First-principles data

UPdBi₂ (P4/nmm) by BLYP -> net spin moment 0.00 μ_B/atom
rhombohedral tetraaluminium tricarbide (R3̄m), under +1.2% shear between [11̄00] and [112̄0] by LC-ωPBE -> theoretical minimum vertical band gap 8.020 eV
Cu3Au-type TiPt₃, -0.5% axial strain in the [001] direction by optB88-vdW -> average band velocity magnitude at EF 2.199 10⁵ m/s, elastic strain energy 0.239 meV per atom, σ_uniaxial (tensile > 0) -1.034 GPa
ordered Hf₀.₅Ti₀.₅SnS₄ (C2/m) by GGA-PBEsol (remark: doubtful: the gap is so narrow that the bands may be crossed or inverted) -> theoretical minimum vertical band gap 0.087 eV
AlNi (C2/m), (001)-plane biaxial strain: -3% by GGA-PBEsol -> volume 12.1 Å³/atom; vs measured: unstrained AlNi (Pm-3m): volume 11.96 Å³/atom (diffraction)
titanium tritelluride (P4/mmm), (110)-plane biaxial strain: +2% by r2SCAN meta-GGA -> net spin moment 0.47 μ_B/atom
Mn₆S₄SeTe (Cm), +1% axial strain in the [001] direction by HSE06 hybrid DFT (remark: not the ground state) -> volume 25.0 Å³/atom
distrontium silicate (I4/mmm) by BEEF-vdW -> directional harmonic mean hole mass ⟨1/mh*⟩⁻¹ 1.253 m_0, modulus of rigidity (Hill average) 76.51 GPa, Young's modulus E in the Hill approximation 189.5 GPa, elastic tensor component C11 194.7 GPa, elastic tensor component C12 81.82 GPa
NaBaAgTiS₄ (I4̄) by SCAN+rVV10 -> volume 24.3 Å³/atom
Sc₂FeAl₄Ge₂ (I4/mmm) by GGA-PBEsol -> density of states N(E) averaged over approximately EF ± 0.2 eV 0.433 states/eV per atom, modulus of rigidity (Hill average) 58.15 GPa, Young's modulus E in the Hill approximation 146.5 GPa, elastic tensor component C11 176.7 GPa, elastic tensor component C12 62.99 GPa, elastic tensor component C13 58.74 GPa
FePt3Mg2 (P4/mmm) by GGA-PBEsol -> formation energy -0.52 eV per atom
SrPdNiZn₅ (Imm2) by GGA-PBEsol -> volume 17.3 Å³/atom
NiMoF₆ (R3̄) by SOGGA -> volume 12.5 Å³/atom
Pb₂Cd₂SnSe₅ (P1̄) by HSE12s -> theoretical minimum vertical band gap 1.428 eV
CsK₂AsO₄ (I4̄2m), +1% axial strain in the [110] direction by MACE-MPA-0 (machine-learned potential) -> elastic strain energy 0.112 meV per atom, σ_uniaxial (tensile > 0) 0.170 GPa
Fe₄PtNi (P6/mmm), (0001)-plane biaxial strain: -2% by PET-OMat-S (machine-learned potential) -> elastic strain energy 19.04 meV per atom, mean in-plane stress σ∥ (positive = tensile) -13.08 GPa